{"formula": "Sr2FeBiO6", "sg": "I4/mmm", "xc": "PBE+U", "lattice constant a [Å]": 5.816, "lattice constant c [Å]": 8.198}
{"formula": "Cu", "sg": "I4/mmm", "xc": "DFT-PBEsol", "lattice constant a [Å]": 2.896, "lattice constant c [Å]": 2.743, "density [g/cm³]": 9.171, "mean distance to the nearest neighbour [Å]": 2.465, "experiment": "Cu (fcc, Fm-3m): density = 8.9 g/cm³"}
{"formula": "Li3PS4", "sg": "I-42m", "xc": "DFT-PBE", "lattice constant a [Å]": 5.582, "lattice constant c [Å]": 10.20, "density [g/cm³]": 1.882, "mean distance to the nearest neighbour [Å]": 2.214, "shortest distance from Li to its first shell of neighbours [Å]": 2.411, "longest distance from Li to its first shell of neighbours [Å]": 2.556}
{"formula": "TaNbCN", "sg": "Cm", "case": "+2.4% uniaxial strain along [100]", "xc": "DFT-PBE", "lattice constant a [Å]": 7.929, "lattice constant b [Å]": 2.995, "lattice constant c [Å]": 5.248, "density [g/cm³]": 10.96, "mean distance to the nearest neighbour [Å]": 2.222, "shortest distance from Nb to its first shell of neighbours [Å]": 2.213}
{"formula": "TlCrMn2O6", "sg": "P21/c", "xc": "PBE+U", "lattice constant a [Å]": 5.553, "lattice constant b [Å]": 5.470, "lattice constant c [Å]": 9.296, "β of the conventional cell [°]": 118.5}
{"formula": "InBi", "sg": "P4/nmm", "xc": "DFT-PBEsol", "lattice constant a [Å]": 4.884, "lattice constant c [Å]": 4.910, "density [g/cm³]": 9.179, "mean distance to the nearest neighbour [Å]": 3.113, "shortest distance from Bi to another atom [Å]": 3.113, "experiment": "a = 4.959, c = 4.84 Å (15 K, quoted from Kubiak and Janczak)"}
{"formula": "Pb2OFCl", "sg": "Cmme", "xc": "DFT-PBE", "lattice constant a [Å]": 5.839, "lattice constant b [Å]": 12.84, "lattice constant c [Å]": 5.886, "density [g/cm³]": 7.298, "mean distance to the nearest neighbour [Å]": 2.548, "experiment": "a = 5.727, b = 12.541, c = 5.722 Å (diffraction, on the paper's own axes)"}
{"formula": "NbW2Mo2", "sg": "Fmmm", "case": "+1% uniaxial strain along [100]", "xc": "DFT-PBE", "lattice constant a [Å]": 3.224, "lattice constant b [Å]": 4.506, "lattice constant c [Å]": 22.60, "density [g/cm³]": 13.20, "mean distance to the nearest neighbour [Å]": 2.745, "shortest distance from W to its first shell of neighbours [Å]": 2.739}
{"formula": "delta1-MoN", "case": "+3% biaxial strain in the (0001) plane", "xc": "DFT-PBEsol", "lattice constant a [Å]": 2.931, "lattice constant c [Å]": 2.777, "density [g/cm³]": 8.836, "mean distance to the nearest neighbour [Å]": 2.189, "shortest distance from N to its first shell of neighbours [Å]": 2.189, "longest distance from N to its first shell of neighbours [Å]": 2.189, "experiment": "unstrained MoN (WC type, P-6m2): a = 2.86, c = 2.804 Å; unstrained MoN (hexagonal): density = 9.2 g/cm³ (298 K)"}
{"formula": "Cu2Sc2S3Se", "sg": "C2", "case": "-2% uniaxial strain along [100]", "xc": "DFT-PBEsol", "lattice constant a [Å]": 12.24, "lattice constant b [Å]": 5.565, "lattice constant c [Å]": 5.381, "density [g/cm³]": 3.894, "mean distance to the nearest neighbour [Å]": 2.333, "shortest distance from Cu to its first shell of neighbours [Å]": 2.271}
{"formula": "alpha-quartz SiO2", "case": "+1.5% uniaxial strain along [1-100]", "xc": "DFT-PBEsol", "lattice constant a [Å]": 5.012, "lattice constant c [Å]": 5.446, "density [g/cm³]": 2.547, "mean distance to the nearest neighbour [Å]": 1.621, "shortest distance from Si to its first shell of neighbours [Å]": 1.620, "longest distance from Si to its first shell of neighbours [Å]": 1.625, "experiment": "unstrained SiO2 (quartz, P3121): density = 2.6 g/cm³ (293 K); unstrained SiO2 (quartz, P3221): a = 4.91, c = 5.41 Å (powder, natural mineral in iron ore, XRD Rietveld refinement)"}
{"formula": "Cd2HgS3", "sg": "Imm2", "case": "-2.25% biaxial strain in the (001) plane", "xc": "DFT-PBEsol", "lattice constant a [Å]": 4.042, "lattice constant b [Å]": 12.11, "lattice constant c [Å]": 6.027, "density [g/cm³]": 5.871, "mean distance to the nearest neighbour [Å]": 2.516, "shortest distance from Cd to its first shell of neighbours [Å]": 2.512}
{"formula": "Sr4Bi2O", "sg": "I4/mmm", "xc": "DFT-r2SCAN", "lattice constant a [Å]": 5.030, "lattice constant c [Å]": 17.55, "density [g/cm³]": 5.866, "mean distance to the nearest neighbour [Å]": 2.889, "experiment": "a = 4.995 Å (single crystal, 298 K, single-crystal X-ray diffraction)"}
{"formula": "Li2TaNbO6", "sg": "R3", "case": "+1% biaxial strain in the (0001) plane", "xc": "DFT-PBE", "lattice constant a [Å]": 5.302, "lattice constant c [Å]": 14.41, "density [g/cm³]": 5.446, "mean distance to the nearest neighbour [Å]": 1.970, "shortest distance from Nb to its first shell of neighbours [Å]": 1.906, "longest distance from Nb to its first shell of neighbours [Å]": 2.144}
{"formula": "Ti2Ag", "sg": "I4/mmm", "case": "at 1.5 GPa", "xc": "DFT-PBEsol", "lattice constant a [Å]": 2.878, "lattice constant c [Å]": 11.85, "density [g/cm³]": 6.892, "mean distance to the nearest neighbour [Å]": 2.797, "experiment": "Ti2Ag (MoSi2 type (C11b), I4/mmm) at ambient pressure: a = 2.96, c = 11.85 Å (converted to the accepted unit cell)"}
{"formula": "ZrN", "sg": "P63/mmc", "case": "+0.75% uniaxial strain along [11-20]", "xc": "DFT (LDA)", "lattice constant a [Å]": 3.149, "lattice constant c [Å]": 5.406, "density [g/cm³]": 7.494, "mean distance to the nearest neighbour [Å]": 2.261, "shortest distance from Zr to its first shell of neighbours [Å]": 2.261, "longest distance from Zr to its first shell of neighbours [Å]": 2.273, "experiment": "unstrained ZrN (cubic, Fm-3m): density = 7.32 g/cm³ (293 K)"}
{"formula": "GeBiSbSe4", "sg": "R3m", "case": "-0.75% biaxial strain in the (0001) plane", "xc": "DFT (LDA)", "lattice constant a [Å]": 3.807, "lattice constant c [Å]": 39.35, "density [g/cm³]": 7.255, "mean distance to the nearest neighbour [Å]": 2.744, "shortest distance from Se to its first shell of neighbours [Å]": 2.638, "longest distance from Se to its first shell of neighbours [Å]": 3.004}
{"formula": "ZrTa3WC5", "sg": "Cm", "xc": "DFT-PBEsol", "lattice constant a [Å]": 10.47, "lattice constant b [Å]": 3.151, "lattice constant c [Å]": 7.737, "density [g/cm³]": 13.13, "mean distance to the nearest neighbour [Å]": 2.199, "β of the conventional cell [°]": 119.5}
{"formula": "Ag3Cu3Sn2", "sg": "Pmm2", "case": "-1% biaxial strain in the (001) plane", "xc": "DFT-PBEsol", "lattice constant a [Å]": 4.441, "lattice constant b [Å]": 5.746, "lattice constant c [Å]": 5.033, "density [g/cm³]": 9.720, "mean distance to the nearest neighbour [Å]": 2.725, "shortest distance from Ag to its first shell of neighbours [Å]": 2.719}
{"formula": "Tl3GeF7", "sg": "P4/mbm", "case": "-1.6% biaxial strain in the (001) plane", "xc": "DFT-r2SCAN", "lattice constant a [Å]": 7.822, "lattice constant c [Å]": 6.044, "density [g/cm³]": 7.354, "mean distance to the nearest neighbour [Å]": 2.169, "shortest distance from Ge to its first shell of neighbours [Å]": 1.803, "longest distance from Ge to its first shell of neighbours [Å]": 1.811}
{"formula": "Ni10Zn3Si3", "sg": "Amm2", "case": "+0.75% biaxial strain in the (010) plane", "xc": "DFT-PBEsol", "lattice constant a [Å]": 7.420, "lattice constant b [Å]": 6.290, "lattice constant c [Å]": 7.519, "density [g/cm³]": 8.208, "mean distance to the nearest neighbour [Å]": 2.349, "shortest distance from Ni to its first shell of neighbours [Å]": 2.280}
{"formula": "MgCdTe2", "sg": "P-4m2", "xc": "DFT-PBE", "lattice constant a [Å]": 4.650, "lattice constant c [Å]": 6.536, "density [g/cm³]": 4.606, "mean distance to the nearest neighbour [Å]": 2.830, "shortest distance from Te to its first shell of neighbours [Å]": 2.818, "longest distance from Te to its first shell of neighbours [Å]": 2.866}
{"formula": "Hf2ZrTiO8", "sg": "P-42m", "case": "+2.4% biaxial strain in the (001) plane", "xc": "DFT-r2SCAN", "lattice constant a [Å]": 5.160, "lattice constant c [Å]": 4.980, "density [g/cm³]": 7.816, "mean distance to the nearest neighbour [Å]": 2.000, "shortest distance from Zr to its first shell of neighbours [Å]": 2.081, "longest distance from Zr to its first shell of neighbours [Å]": 2.408}
{"formula": "AgNiCu2Al4", "sg": "Pmmm", "case": "+4.5% biaxial strain in the (001) plane", "xc": "DFT-PBE", "lattice constant a [Å]": 3.133, "lattice constant b [Å]": 6.119, "lattice constant c [Å]": 5.824, "density [g/cm³]": 5.972, "mean distance to the nearest neighbour [Å]": 2.600, "shortest distance from Ag to its first shell of neighbours [Å]": 2.692}